First-principles data

Within AM05, RhAl3 (R-3m) is found to have a theoretical band gap of 0.00 eV.
LuScSi₂O₇ (C2, #5) ([010], [001] shear strain component = +3.6%) was studied in AM05, where its theoretical band gap equals 4.79 eV.
Within LDA, ScGe2SbTe5 (P3m1) (+1% biaxial strain in the (10-10) plane) (remark: doubtful: the k-points may have missed a band edge, or a crossing of bands) is found to have a theoretical band gap of 0.44 eV.
Within LAK, PdNi3GeSi3 (Pm) is found to have a theoretical band gap of 0.00 eV.
Within revPBE+D3, NaAlAsI (Fmmm) (+1% biaxial strain in the (010) plane) is found to have a theoretical band gap of 1.20 eV.
K₂Ag₂SeTe (P4mm, #99) (+2.4% uniaxial deformation along [001], cell otherwise fixed) was studied in HSE06@PBE, where its theoretical band gap equals 1.35 eV.
In experiments on Sb2S1.5Se1.5 (alloy, Pnma), the band gap is 1.33 eV (nanostructure, optical absorption). Within PBE+D3(BJ), ordered Sb₂S₁.₅Se₁.₅ (Pm, #6) (-1.2% biaxial strain parallel to (001)) is found to have a theoretical band gap of 0.88 eV.
Within PBE, NaCrSe2 (C2/m) (at 3 GPa) (remark: not the ground state) is found to have a theoretical band gap of 0.65 eV.
When ZnGeN2 (orthorhombic, Pna21) at ambient pressure is measured, the band gap is 3.3 eV (direct). zinc germanium nitride (P6̄m2, #187) (under 1 GPa pressure) was studied in PW91, where its theoretical band gap equals 0.00 eV.
BaAl₄ (I4/mmm, #139) (uniaxial [001] strain of -1.5%) was studied in r2SCAN, where its theoretical band gap equals 0.00 eV.
In the lab, unstrained HgSe (F-43m) shows a band gap of 0.0 eV (zero-gap material). mercury selenide (P6₃mc, #186) (at the lattice parameters of HgS) was studied in HSEsol, where its theoretical band gap equals 0.00 eV.
Within rev-vdW-DF2, ordered Zr₀.₂₅Ti₀.₇₅Se₂ (P4̄m2, #115) (+1% biaxial strain parallel to (100)) is found to have a theoretical band gap of 0.00 eV.
Experiment gives unstrained BaSnO3 (cubic perovskite, Pm-3m) a band gap of 3.17 eV (single crystal, 5 K, optical absorption). cubic BaSnO3 (Pm-3m) (+1% uniaxial strain along [111], other dimensions held) was studied in GW (G0W0@PBE), where its theoretical band gap equals 1.97 eV.
Within PBE, Zn₂SnGeN₄ (Pc, #7) is found to have a theoretical band gap of 0.68 eV.
copper(II) hexafluorotitanate (P1̄, #2) (at the lattice parameters of CuSnF₆) was studied in HSEsol, where its theoretical band gap equals 4.14 eV.
Mg₆ZnO₇ (R3̄m, #166) was studied in HSE06, where its theoretical band gap equals 5.37 eV.
Within PBE, In2CN (P4/mmm) (on the lattice of Zr2CN) is found to have a theoretical band gap of 0.00 eV.
Within r2SCAN, CoNiSi₄ (R3̄m, #166) (-2% biaxial strain parallel to (0001)) is found to have a theoretical band gap of 0.00 eV.
Within r2SCAN, In₃P₂As (P3m1, #156) is found to have a theoretical band gap of 0.62 eV.
As measured, Mg0.5Zn0.5O (alloy, P63mc) has a band gap of 4.5 eV (film). Within GW (G0W0@PBEsol), ordered Mg₀.₅Zn₀.₅O (R3m, #160) is found to have a theoretical band gap of 3.25 eV.
cubic perovskite CsHgF3 (Pm-3m) was studied in HSE06+D3(BJ), where its theoretical band gap equals 2.46 eV.
aluminum tantalate (C2/c, #15) (+0.75% biaxial strain parallel to (001)) was studied in HSE06@PBE, where its theoretical band gap equals 5.30 eV.
lanthanum yttrium oxide (P3m1, #156) was studied in PBE, where its theoretical band gap equals 4.10 eV.
Within PBE, Hf3TiO8 (Amm2) is found to have a theoretical band gap of 2.77 eV.
When In0.5Al0.5N (alloy, wurtzite, P63mc) is measured, the optical gap is 2.56 eV (film, sputtered on sapphire, degenerate n-type 10^20-10^21 cm-3, Burstein-Moss shifted). Within GW (G0W0@PBE), ordered In₀.₅Al₀.₅N (P3m1, #156) is found to have a theoretical band gap of 1.38 eV.
Within PBE0@PBE, ordered Ge₁.₅Si₁.₅N₄ (Pm, #6) ([100], [010] shear strain component = +4.5%) is found to have a theoretical band gap of 5.51 eV.
Within HSE06@PBE, HfZrO4 (P-4m2) (+3% uniaxial strain along [001]) is found to have a theoretical band gap of 6.36 eV.
Within vdW-DF-cx, BiSbSe₃ (R3m, #160) (under 8 GPa pressure) is found to have a theoretical band gap of 0.00 eV.
Within r2SCAN, AlB₅N₄As₂ (P3m1, #156) is found to have a theoretical band gap of 0.00 eV.
When unstrained LaPb3 (Pm-3m) is measured, the band gap is 0 eV (a metal, no gap). Within r2SCAN+SOC, L12 LaPb₃ (Pm3̄m, #221) (-1% biaxial strain parallel to (001)) is found to have a theoretical band gap of 0.00 eV.
K₂AuAs (Cmcm, #63) (biaxially strained by +2% in the (001) plane, cell otherwise fixed) was studied in PBE, where its theoretical band gap equals 0.99 eV.
Measurements on unstrained TaNO (C2/m) find an optical gap of 2.15 eV (roughly, at an unstated temperature). Within PBE, TaNO (C2/m, #12) ([001], [010] shear strain component = +2.25%) is found to have a theoretical band gap of 2.21 eV.